First-principles data

Calculations on Fe1 Ge3 Mn3 (Pm, monoclinic) with r2SCAN yield a maximum on-site magnetic moment of 3.63 μ_B, a μ_0M_s of 1.40 T, an absolute value of the spin polarization at E$_F$ of 13 % and an energy change from FM to the most stable non-FM ordering of 7 meV per magnetic atom.
Calculations on Cu1 Ni4 Se5 (C2/c, monoclinic) with r2SCAN+rVV10 yield a maximum on-site magnetic moment of 1.07 μ_B, a μ_0M_s of 0.00 T and an absolute value of the spin polarization at E$_F$ of 0.00 %.
Calculations on Al1 La1 Mn1 O4 (P4/nmm, tetragonal) with r2SCAN+U yield a maximum on-site magnetic moment of 4.10 μ_B, a μ_0M_s of 0.00 T and an energy change from FM to the most stable non-FM ordering of -131.2 meV per magnetic atom.
Calculations on SrLaAl (Cmcm) with r2SCAN (remark: the magnetic order is undecided) yield a maximum on-site magnetic moment of 0.19 μ_B, a μ_0M_s of 0.09 T and an absolute value of the spin polarization at E$_F$ of 34 %.
With r2SCAN, we obtain for Fe2 Ga1 Ge1 Mn2 (P3m1, trigonal) (remark: the magnetic order is undecided) a maximum on-site magnetic moment of 3.76 μ_B, a μ_0M_s of 0.42 T, an absolute value of the spin polarization at E$_F$ of 0.00 % and an energy change from FM to the most stable non-FM ordering of -29 meV per magnetic atom.
With r2SCAN, we obtain for La1 Mg1 N3 Ni1 (C2/m, monoclinic) a maximum on-site magnetic moment of 1.10 μ_B, a μ_0M_s of 0.00 T, an absolute value of the spin polarization at E$_F$ of 0.00 % and an energy change from FM to the most stable non-FM ordering of -35 meV per magnetic atom.
With r2SCAN, we obtain for FeCo3N (Pm-3m) a maximum on-site magnetic moment of 3.29 μ_B, a μ_0M_s of 1.81 T, an absolute value of the spin polarization at E$_F$ of 80 % and an energy change from FM to the most stable non-FM ordering of 103 meV per magnetic atom.
Calculations on HgReCl6 (R3) with r2SCAN+rVV10 yield a maximum on-site magnetic moment of 1.74 μ_B, a μ_0M_s of 0.00 T and an energy change from FM to the most stable non-FM ordering of -41 meV per magnetic atom.
With r2SCAN, we obtain for MnZn2As2 (R-3m) a maximum on-site magnetic moment of 4.30 μ_B, a μ_0M_s of 0.00 T, an absolute value of the spin polarization at E$_F$ of 0.00 % and an energy change from FM to the most stable non-FM ordering of -43 meV per magnetic atom.
Calculations on Ca4NiO5 (P4/nmm) with r2SCAN+U yield a maximum on-site magnetic moment of 1.65 μ_B, a μ_0M_s of 0.00 T and an energy change from FM to the most stable non-FM ordering of -61 meV per magnetic atom.
With r2SCAN, we obtain for Co4 Ni4 Pt1 (I4/mmm, tetragonal) a maximum on-site magnetic moment of 2.01 μ_B, a μ_0M_s of 1.23 T, an absolute value of the spin polarization at E$_F$ of 70 % and an energy change from FM to the most stable non-FM ordering of 102 meV per magnetic atom.
With r2SCAN, we obtain for Fe7 Sn1 (Im$\bar{3}$m, cubic) a maximum on-site magnetic moment of 2.85 μ_B, a μ_0M_s of 2.08 T, an absolute value of the spin polarization at E$_F$ of 21 % and an energy change from FM to the most stable non-FM ordering of 156 meV per magnetic atom.
Calculations on Cr1 Mn2 Pd1 (I4/mmm, tetragonal) with r2SCAN yield a maximum on-site magnetic moment of 3.96 μ_B, a μ_0M_s of 0.89 T, an absolute value of the spin polarization at E$_F$ of 8 % and an energy change from FM to the most stable non-FM ordering of -541 meV per magnetic atom.
With r2SCAN, we obtain for Ir1 Mn2 Pt1 (P4/mmm, tetragonal) a maximum on-site magnetic moment of 3.77 μ_B and an energy change from FM to the most stable non-FM ordering of -153.9 meV per magnetic atom.
With r2SCAN, we obtain for ScTi2Mn (P63/mmc) a maximum on-site magnetic moment of 3.77 μ_B, a μ_0M_s of 0.40 T, an absolute value of the spin polarization at E$_F$ of 19 % and an energy change from FM to the most stable non-FM ordering of 59 meV per magnetic atom.
Calculations on h-FeScO$_3$ with r2SCAN+U yield a maximum on-site magnetic moment of 3.85 μ_B, a μ_0M_s of 0.00 T and an energy change from FM to the most stable non-FM ordering of -178.6 meV per magnetic atom. Measurements on FeScO3 (R3c) find an ordered moment of 3.71 μB (for Fe, roughly, at 5 K).
Calculations on Co2 Cu2 H5 Ni6 (P$\bar{3}$m1, trigonal) with PBEsol yield a maximum on-site magnetic moment of 1.67 μ_B and an energy change from FM to the most stable non-FM ordering of -7 meV per magnetic atom.
With r2SCAN+U+rVV10, we obtain for Bi3NiO6 (P-1) a maximum on-site magnetic moment of 1.70 μ_B, a μ_0M_s of 0.00 T and an energy change from FM to the most stable non-FM ordering of -1 meV per magnetic atom.
With r2SCAN, we obtain for Co1 Ni1 O2 (R$\bar{3}$m, rhombohedral) a maximum on-site magnetic moment of 2.50 μ_B, a μ_0M_s of 0.32 T and an energy change from FM to the most stable non-FM ordering of -135 meV per magnetic atom.
Calculations on Co1 Se5 Sr2 Te1 (P2$_1$, monoclinic) with r2SCAN yield a maximum on-site magnetic moment of 0.31 μ_B, a μ_0M_s of 0.00 T and an absolute value of the spin polarization at E$_F$ of 0.00 %.
Calculations on Co3 Ni1 S4 (P$\bar{3}$m1, trigonal) with r2SCAN+rVV10 (remark: the magnetic order is undecided) yield a maximum on-site magnetic moment of 0.08 μ_B, a μ_0M_s of 0.00 T, an absolute value of the spin polarization at E$_F$ of 5 % and an energy change from FM to the most stable non-FM ordering of 0.0 meV per magnetic atom.
Calculations on B1 Cr3 S6 (R$\bar{3}$, rhombohedral) with r2SCAN+rVV10 yield a maximum on-site magnetic moment of 2.62 μ_B, a μ_0M_s of 0.00 T and an energy change from FM to the most stable non-FM ordering of -34.6 meV per magnetic atom.
With r2SCAN, we obtain for Fe1 W1 (Cmmm, orthorhombic) a maximum on-site magnetic moment of 2.55 μ_B, a μ_0M_s of 0.00 T, an absolute value of the spin polarization at E$_F$ of 0.00 % and an energy change from FM to the most stable non-FM ordering of -44 meV per magnetic atom.
With r2SCAN+rVV10, we obtain for Cr1 Mn1 Te3 Zn1 (P3m1, trigonal) a maximum on-site magnetic moment of 4.46 μ_B, a μ_0M_s of 0.34 T, an absolute value of the spin polarization at E$_F$ of 69 % and an energy change from FM to the most stable non-FM ordering of -65 meV per magnetic atom.